DFT results

DFT-HSE06 gives KLuO₂ (R3̄m) a unit cell dimension a of 3.387 Å, a lattice constant c of 18.57 Å, a mass per unit volume of 6.644 g/cc, an average distance from each atom to its closest neighbor of 2.388 Å and a shortest interatomic distance of 2.262 Å.

r2SCAN+D3(BJ) predicts that MgPSe₃ (R3̄) has a mean atomic volume of 23.7 Å^3/atom. In experiments on it, the volume is 23.91 Å³/atom (diffraction).

MACE-MPA-0 (machine-learned potential) predicts that Hg4Mg8TeS7Se4 (P3m1) has an elastic-constant Debye temperature TD of 204.2 K.

DFT-PBEsol gives As substituting for Te (site 4 of 4) in Cd5HgS2Te4 (P3m1) (1 in 12) a ΔE_sub of 1.01 eV.

DFT-HSE06 predicts that W on the Nb site (site 4 of 4) in N₆Nb₄TaZr (P3m1) (1 of 16 replaced) has an average DOS within approximately ±0.4 eV of the Fermi level of 0.170 states/eV per atom.

HSE06+D3(BJ) gives P on the Se site (site 4 of 4) in MoNbS₂Se₂ (Pm) (1 of 8 replaced) a ΔE_sub of 1.73 eV.

SevenNet-l3i5 (machine-learned potential) predicts that Cd9Hg6Te2Se13 (Cm) (far pair) has a pair interaction energy (negative = attractive) of -0.095 eV.

DFT-PBEsol gives a neutral Si vacancy (site 1 of 5) in SnSi5CGe5 (Pmm2) (48-atom cell) an average DOS within approximately ±0.4 eV of the Fermi level of 0.221 states/eV per atom.

DFT-r2SCAN predicts that a thin film exposing the (101) face of Cu₂V (thickness ≈ 10 Å, indexed as {331} in the underlying cubic cell, Ag substituted for the outermost Cu) has a total magnetic moment per atom of 0.25 μ_B/atom.

SOGGA gives Cr on the Te site in paratellurite (O₂Te) (1 of 8 replaced) (remark: doubtful) a computed largest energy gap near the Fermi level of 0.987 eV and a computed HOMO-LUMO gap of 0.306 eV. Measurements on undoped O2Te (α, P41212) find an optical gap of 3.75 eV.

DSH gives W on the Al site in AlSb (1 of 27 replaced) a total spin moment per cell of 1 μ_B and a max. atomic spin moment ms of 0.882 μ_B.

DFT-PBEsol gives a neutral Ga-on-Cu antisite (8-fold site) in Cu₃Ga₄La (P4/mmm) (calculated in a cell of 32 atoms) an average DOS within approximately ±0.4 eV of the Fermi level of 0.445 states/eV per atom.

DFT-r2SCAN predicts that AuClRb₂ (R3̄m) has a direction-averaged hole mass mh (harmonic mean) of 2.795 m_e.

DFT-HSE06 gives a neutral S-on-Pb antisite in N₂PbS₂ (P2₁2₁2₁) (40-atom host supercell, chemical potentials taken from the elemental phases) (remark: doubtful: it includes the strain energy of another functional's geometry) an energy of formation of 2.43 eV.

optB88-vdW gives a neutral Si vacancy (next to 3 C) in Si4C3Ge (Pmn21) (32-atom cell) an average DOS within approximately ±0.4 eV of the Fermi level of 0.112 states/eV per atom.

HSE06+D3 gives Bi₂SbScSe₆ (Cm) a mean atomic volume of 27.6 Å^3/atom.

PBEsol+SOC gives the (11-20) surface of YCo2Zn (R3m) (4.0 Å film) a total magnetic moment per atom of 0.41 μ_B/atom.

DFT-r2SCAN gives a neutral Sr vacancy in Sr2ZrAlO6 (Fm-3m) (30-atom cell, from the pure elements) an energy of formation of 9.90 eV.

DFT-r2SCAN gives Zn on the Hg site in a sheet of CdHgTe₂ (1 of 8 replaced) a unit cell dimension a of 6.418 Å, an out-of-plane distance between the outermost atoms of 3.839 Å, a doped-site bond distance d_avg, averaged over the 2 nearest neighbours of 2.461 Å and a relative change in area per atom of -0.218 %.

DFT-r2SCAN gives La on the Ca site (14-fold site) in Ag₂AuCa₄In (R3̄m) (1 of 16 replaced) a unit cell dimension a of 5.247 Å, a lattice constant c of 25.71 Å, a doped-site bond distance d_avg, averaged over the 14 nearest neighbours of 3.438 Å and a relative change in volume per atom of 0.883 %.

DFT-PBEsol gives a neutral Mg-on-Zr antisite (site 2 of 2) in MgZr4InC2 (P-6m2) (32-atom cell, from the pure elements) an energy of formation of 1.72 eV.

rev-vdW-DF2 gives Ga on the Si site (site 5 of 6) in Si₈Ti₃V (C2) (1 of 24 replaced) an average DOS within approximately ±0.4 eV of the Fermi level of 0.357 states/eV per atom.

DFT-HSE06 predicts that LaO₄Y (Cm) has a computed direct band gap of 5.587 eV.

r2SCAN+SOC gives Ga substituting for B (9-fold site) in Ta3B4 (Immm) (1 in 20) an average DOS within approximately ±0.4 eV of the Fermi level of 0.271 states/eV per atom.